Calculated properties

According to r2SCAN meta-GGA, tetragonal Al1 Fe1 O6 Te1 [P-421m] has a formation energy from the elements of -1.89 eV atom⁻¹.

According to PBEsol+DMFT at 600 K with a fixed double counting, orthorhombic B6 Fe11 Mn1 [Fmm2] (double counting: fixed, bands: pbesol, kelvin: 600) has a minimum of the magnetic-ion character at the VBM and at the CBM (DMFT, 0 if gapless or if the gap is set by a wide band) of 0.00 %.

At the r2SCAN+rVV10 level, rhombohedral B3 I1 N3 Sb2 Te1 [R32] shows a formation energy from the elements of -0.89 eV atom⁻¹.

At the r2SCAN meta-GGA level, BiPtRhIrO6 [Cccm] shows a formation energy from the elements of -0.93 eV atom⁻¹.

At the r2SCAN+rVV10 level, monoclinic phosphenic fluoride (PO2F) [P21] shows a crystallographic density Dx of 2.77 g cm⁻³, an energy relative to the most stable decomposition products of 18 meV atom⁻¹ and an atomization energy per atom of 4.89 eV atom⁻¹.

According to r2SCAN meta-GGA, tetragonal aluminum phosphate (AlPO4) [P42/mmc] has a net magnetization of 0.00 μB per atom.

According to r2SCAN meta-GGA, orthorhombic Cu1 Sn1 V2 [Imm2] has a maximum local moment m_max of 1.83 Bohr magnetons, a magnetisation μ0M of 0.02 T and an abs(P(EF)) of 17 %.

At the HSE06 hybrid DFT level, rhombohedral N1 O5 Sc1 Y2 Zr1 [R3m] shows a calculated band gap of 3.23 eV.

At the r2SCAN+rVV10 level, the (1 0 1) surface plane of orthorhombic strontium iodide (SrI2) [Pbca] (remark: perhaps lowered by a distortion) shows a surface energy σ of 0.29 J m⁻².

Measurements on LiCoPO4 (Pnma) find an optical gap of 4.6 eV (powder, main absorption edge in diffuse reflectance). At the HSE06 hybrid DFT level, monoclinic lithium cobalt phosphate (LiCoPO4) [Cc] shows a calculated band gap of 5.27 eV.

At the r2SCAN+rVV10 level, Cu5BO3Se [P1] shows an average volume per atom of 13.2 A^3/atom.

According to r2SCAN meta-GGA, rhombohedral Ba3 Ir2 O9 [R-3m] has an average volume per atom of 14.0 A^3/atom.

At the HSE06 hybrid DFT level, Rb3SeS2 [P-62m] shows a calculated band gap of 2.12 eV.

At the r2SCAN meta-GGA level, tetragonal Cs3 O4 Os1 [I4/mmm] shows a crystallographic density Dx of 5.85 g cm⁻³, an energy relative to the most stable decomposition products of -12 meV atom⁻¹ and an atomization energy per atom of 4.17 eV atom⁻¹.

According to r2SCAN+rVV10, orthorhombic Ga1 Sb2 Sc1 [Pmn21] has a crystallographic density Dx of 5.55 g cm⁻³, an energy relative to the most stable decomposition products of 23 meV atom⁻¹, an atomization energy per atom of 3.85 eV atom⁻¹ and a density of states at the Fermi energy of 0.09 per eV per atom.

According to r2SCAN+rVV10, monoclinic Al3 Se6 Y1 [P2/m] has a crystallographic density Dx of 3.95 g cm⁻³, an energy relative to the most stable decomposition products of 59 meV atom⁻¹ and an atomization energy per atom of 4.42 eV atom⁻¹.

At the r2SCAN meta-GGA level, monoclinic H8 Mn8 Sn1 Ti11 [C2/m] shows a K0 of 82 GPa.

According to r2SCAN meta-GGA, Mn22SnB6 [Fm-3m] has a crystallographic density Dx of 7.02 g cm⁻³, an energy relative to the most stable decomposition products of 64 meV atom⁻¹, an atomization energy per atom of 3.98 eV atom⁻¹ and a density of states at the Fermi energy of 0.48 per eV per atom.

At the r2SCAN+U level, tetragonal Cr1 O4 Sc1 [I41/amd] shows a maximum local moment m_max of 0.81 Bohr magnetons, a magnetisation μ0M of 0.17 T and a min(E_non-FM) − EFM of 6 meV per magnetic atom.

According to r2SCAN+U, pseudobrookite ferric titanate (remark: not an altermagnet) has a degree of spin polarisation of a current flowing in the best direction of 0.00 %, a maximal altermagnetic spin-splitting energy of 0.00 eV and an avg. altermagnetic splitting ΔE_avg of 0.000 eV.

At the PBEsol+DMFT at 600 K with a fixed double counting, paramagnetic level, rhombohedral Ba1 Pd6 S6 Se2 Ti1 [R-3] (double counting: fixed, bands: pbesol, kelvin: 600) shows a paramagnetic DMFT band gap of 0.0 eV, a DMFT mass renormalization of 1.27, a Sommerfeld constant per formula unit calculated within DMFT of 30.6 mJ/(mol K²), a largest persistent on-site moment along one axis in the paramagnetic DMFT solution of 0.54 Bohr magnetons and a largest DMFT instantaneous on-site magnetic moment (z component) of 1.47 Bohr magnetons.

At the r2SCAN+rVV10 level, orthorhombic O6 Sb1 Sc1 Ti1 [Pbcn] shows a calculated minimum vertical gap between the valence and conduction bands of 2.42 eV.

At the r2SCAN+rVV10 level, cubic Ge2 In2 S3 [I213] shows a net magnetization of 0.00 μB per atom.

According to r2SCAN+DMFT at 600 K, paramagnetic, orthorhombic Mo2 O7 Si2 [Fdd2] has a largest DMFT instantaneous on-site magnetic moment (z component) of 2.94 Bohr magnetons, a largest persistent on-site moment along one axis in the paramagnetic DMFT solution of 2.80 Bohr magnetons and a DMFT band gap in the paramagnetic phase of 2.1 eV.